DFT results

At the r2SCAN+D3(BJ) level, niobium diselenide in P6₃/mmc, #194 (-3% biaxial strain in the (0001) plane) shows a density of states within about 0.4 eV of the Fermi energy of 0.565 states/eV per atom, an elastic strain energy of 23.14 meV atom⁻¹ and an average in-plane stress (tensile positive) of -6.070 GPa. At the LDA level, cristobalite-type germanium dioxide in P4₁2₁2, #92 (-2.4% uniaxial strain along [110]) shows a hole effective mass (harmonic mean over directions) of 2.254 m_0, an elastic strain energy of 0.848 meV atom⁻¹ and a uniaxial tensile stress (negative in compression) of -0.758 GPa. According to GGA-PBEsol, iridium monosilicide in P2₁/c, #14 has a cell volume per atom of 13.6 Å³/atom. Measurements on IrSi (Pnma) find a volume of 13.99 Å³/atom (diffraction). According to optPBE-vdW, AuInO₂ (gold indium oxide) in P6₃/mmc, #194 has a cell volume per atom of 15.4 Å³/atom. At the r²SCAN level, Ga₅N₂Sb₃ in Cm, #8 shows a lattice parameter along the a axis of 12.58 Å, a b-axis lattice constant of 3.881 Å, a c-axis length of 9.642 Å, a ρ of 5.990 g cm⁻³, an average distance from each atom to its closest neighbor of 2.235 Å and a conventional-cell β of 119.1 deg. At the GGA-PBEsol level, HfTi2N in Cmmm shows a formation energy of -1.13 eV/atom. According to HSE, Co₃Pt₅ intermetallic in P4/mmm, #123 (remark: doubtful: it includes the strain energy of another functional's geometry) has a formation energy of -0.40 eV/atom. According to r²SCAN, Ag₅Au₂ intermetallic in I4/mmm, #139 has a cell volume per atom of 17.3 Å³/atom. At the r²SCAN level, CaCu₄Sb₁₂ (calcium copper antimonide) in Im3̄, #204 shows a density of states within about 0.4 eV of the Fermi energy of 0.394 states/eV per atom. At the PET-OMAD-S (machine-learned potential) level, Ca₂HfS₄ (calcium hafnium sulfide) in Pbam, #55 shows a formation energy of -1.95 eV/atom. At the r²SCAN level, Ti2V2C3 in C2/m (-0.75% biaxial strain in the (001) plane) shows a density of states within about 0.2 eV of the Fermi energy of 0.390 states/eV per atom, an elastic strain energy of 1.935 meV atom⁻¹ and an average in-plane stress (tensile positive) of -3.669 GPa. At the WC level, LaLuSbBi in R3m shows a density of states within about 0.2 eV of the Fermi energy of 0.166 states/eV per atom and an average Fermi velocity of 6.155 10⁵ m/s.